DFT results

Formula & Space group & System & Theory & Remark & Computed band gap [eV] & observed \\
\hline
tin & P4/nmm & +2% strain along the [001] axis, no transverse cell relaxation & DFT-LDA & doubtful & 0.00 & unstrained Sn (α): band gap 0.0 eV (0 K, direct) \\
tungsten trioxide & Cmcm & shear strain of +4.5% between the [001] and [100] directions & DFT (PBE) & doubtful & 1.33 & unstrained WO3 (monoclinic, P21/c): band gap 2.8 eV \\
ScInAlN$_{3}$ & P3m1 & +1% equibiaxial strain in (0001) & DFT (PBEsol) & - & 1.63 & - \\
LiSbOSe & R3m & - & HSE06 hybrid DFT & - & 1.98 & - \\
PbZr$_{3}$O$_{4}$F$_{6}$ & Fm$\bar{3}$m & - & HSE06@PBE & - & 4.25 & - \\
Mg$_{3}$Zn$_{5}$O$_{8}$ & P3m1 & shear strain of +1.5% between the [11$\bar{2}$0] and [0001] directions & HSE06@PBE & - & 3.14 & - \\
Ba2YNbO6 & Fm-3m & -0.75% biaxial strain in the (001) plane & HSE06@PBE & - & 4.88 & unstrained Ba2YNbO6 (Fm-3m): band gap 3.8 eV (powder, diffuse reflectance) \\
ZrSi$_{3}$O$_{8}$ & Cmmm & using the GeSi$_{3}$O$_{8}$ cell parameters & HSEsol & - & 4.97 & - \\